Computed values

1. SbCl5 (space group #194): optB86b-vdW volume per atom 31.1 Å^3/atom; vs lab value: volume = 31.50 Å³/atom (diffraction)
2. ScIrAl (space group #189): r²SCAN volume per atom 17.1 Å^3/atom
3. TiSbTe2 (space group #166): r²SCAN+rVV10 volume per atom 28.8 Å^3/atom
4. LaNi4B4 (space group #86): GGA-PBE volume per atom 11.1 Å^3/atom
5. TiMn2Rh4Sb3 (space group #44): r²SCAN+rVV10 volume per atom 17.4 Å^3/atom
6. ScRhTe (space group #216): GGA-PBE volume per atom 20.9 Å^3/atom
7. tetragonal BaNi2As2: r²SCAN+rVV10 volume per atom 19.8 Å^3/atom
8. TlNiCl3 (space group #221): HSE06+D3 volume per atom 22.3 Å^3/atom
9. LiThSi (space group I4/mmm): r²SCAN volume per atom 22.9 Å^3/atom
10. GdPtAl3 (space group #107): r²SCAN volume per atom 19.2 Å^3/atom
11. KAuTe (space group #194): PBE+D3 volume per atom 30.4 Å^3/atom; vs lab value: volume = 30.36 Å³/atom (diffraction)
12. BaCo2O3 (space group #36): r²SCAN+U+rVV10 volume per atom 14.8 Å^3/atom
13. Bi2CoTcO6 (space group #146): r²SCAN volume per atom 12.7 Å^3/atom
14. Zr6FeSb (space group #136): r²SCAN volume per atom 21.2 Å^3/atom
15. TlIBr (space group #139): r²SCAN+rVV10 volume per atom 38.2 Å^3/atom
16. Gd2CuMnO6 (space group P21/c): GGA-PBE volume per atom 11.5 Å^3/atom